Computed values

Compound & Space group & System & Theory & Result & expt. \\
\hline
CaGeO$_8$Se$_2$ & R$\bar{3}$m, no. 166 & - & DFT-LDA & electron effective mass m* 0.43 mₑ & - \\
AuBi$_4$Pd$_5$ & Immm, no. 71 & - & DFT (PBEsol) & volume per atom 20.7 Å³ per atom & - \\
TaWFe2Co8 & P-4m2 & - & MACE-MPA-0 (machine-learned potential) & VRH shear modulus G 105.6 GPa; E$_{VRH}$ 277.9 GPa; elastic stiffness constant C$_{11}$ 398.2 GPa; elastic stiffness constant C$_{12}$ 167.2 GPa; elastic stiffness constant C$_{13}$ 190.4 GPa; elastic stiffness constant C$_{33}$ 375.7 GPa & - \\
As$_3$Ga$_4$In$_4$P$_5$ & Pmm2, no. 25 & - & GAM & calculated lowest direct bandgap 0.475 eV & - \\
Ba$_2$CaSe$_6$Ta & C2/m, no. 12 & - & SevenNet-0 (machine-learned potential) & frequency of the lowest Γ-point optical mode (negative values denote imaginary frequencies) 20.27 1/cm & - \\
Lu$_2$O$_2$S & P$\bar{3}$m1, no. 164 & - & DFT (PBEsol) & volume per atom 15.1 Å³ per atom & - \\
Al$_5$AsIn$_2$Sb$_6$ & R3m, no. 160 & -3% (0001) biaxial strain & DFT (PBEsol) & volume per atom 28.6 Å³ per atom & - \\
Na$_4$O$_5$Te & I4, no. 79 & +1% (110) biaxial strain & HSE06 hybrid DFT & volume per atom 13.2 Å³ per atom & unstrained Na4O5Te (P-1): volume 11.88 Å³/atom (diffraction) \\